DFT results

monoclinic zinc diarsenide (temperature: 900, bands: hse06, carriers: electrons, doping: 19) was studied in strained cells' stresses (r2SCAN), where its input longitudinal modulus for the AMSET calculation equals 107 GPa. The (30-1) face of scandium borate (ScBO3) in P2_1/c, No. 14 was studied in r2SCAN meta-GGA, where its surface energy σ equals 0.97 J m⁻². ZnBeTe2 in Pna21 was studied in r2SCAN+rVV10, where its ΔHf equals -0.49 eV atom⁻¹. CaV4O9 in P4/n, No. 85 was studied in r2SCAN+DMFT at 600 K with no U on the anions, paramagnetic, at long wavelengths, where its DMFT refractive index n in the long-wavelength limit equals 2.17. Within r2SCAN meta-GGA, ScW2C3(10-11) surface in P6_3/mmc, No. 194 is found to have a WF of 4.18 eV. Within r2SCAN meta-GGA, CaBeGe in P-6m2, No. 187 is found to have a net magnetic moment μ of 0.00 μB per atom. Within r2SCAN meta-GGA, Mo3FeNi2N in Fd-3m, No. 227 is found to have a maximum local magnetic moment of 3.04 Bohr magnetons, a magnetisation μ0M of 0.63 T, a Fermi-level spin polarization magnitude of 9 % and an energy by which FM order is favored over the best competing order of 15 meV per magnetic atom. strontium zinc oxide (SrZnO2) in Pnma, No. 62 was studied in r2SCAN+rVV10, where its volume equals 13.6 Å^3/atom. Experimentally, it has a volume of 13.90 Å³/atom (diffraction).